| crystal | symmetry | experiment | theory | cell volume per atom [Å³/atom] |
|---|---|---|---|---|
| tetragonal TiGeSb | P4/nmm, No. 129 | volume 18.76 Å³/atom (295 K, diffraction) | r2SCAN | 18.8 |
| rhombohedral sulfur (S) | R-3, No. 148 | volume 24.10 Å³/atom (diffraction) | r2SCAN+rVV10 | 23.1 |
| cubic copper titanium selenide (Cu3TiSe4) | P-43m, No. 215 | - | r2SCAN | 22.3 |
| spinel Cu2GeO4 | - | - | r2SCAN+U | 10.6 |
| orthorhombic Eu3GeO | Imma, No. 74 | - | r2SCAN | 23.7 |
| monoclinic Cu2HgSnTe3Se | Cm, No. 8 | - | HSEsol | 27.9 |
| orthorhombic barium palladium oxide (Ba2PdO3) | Immm, No. 71 | volume 17.39 Å³/atom (diffraction) | r2SCAN | 17.5 |
| tetragonal nickel tin arsenide (Ni5SnAs) | P4/mmm, No. 123 | - | r2SCAN | 12.8 |
| orthorhombic intermetallic Ni5Al3 | Cmmm, No. 65 | - | r2SCAN | 11.3 |
| BaSn3S4 | Pm | - | r2SCAN | 27.1 |
| Cs2GeCl6 | Fm-3m | volume 29.56 Å³/atom (diffraction) | r2SCAN+rVV10 | 29.0 |
| tetragonal cerium cobalt germanide (CeCo9Ge4) | I4/mcm, No. 140 | - | r2SCAN | 13.2 |
| tetragonal radium iron oxide (RaFeO3) | P4/mbm, No. 127 | - | r2SCAN | 13.3 |
| D03 triiron aluminide | - | - | OFR2 | 11.5 |
| rhombohedral intermetallic Sc3Ir4In | R-3m, No. 166 | - | r2SCAN | 16.5 |
| monoclinic thallium bismuth fluoride (TlBi2F7) | P21/c, No. 14 | - | r2SCAN | 16.6 |